Within r2SCAN, SrMg5Sn2 (Immm) is found to have a volume per atom of 26.4 A^3/atom.

Pt₂B (P6₃/mmc) was studied in r2SCAN, where its volume per atom equals 12.8 A^3/atom.

Within r2SCAN, ScRbO₂ (P6₃/mmc) is found to have a volume per atom of 14.6 A^3/atom. When it is measured, the volume is 14.63 Å³/atom (diffraction).

AlCdCuTe₃ (Cm) was studied in r2SCAN, where its volume per atom equals 29.8 A^3/atom.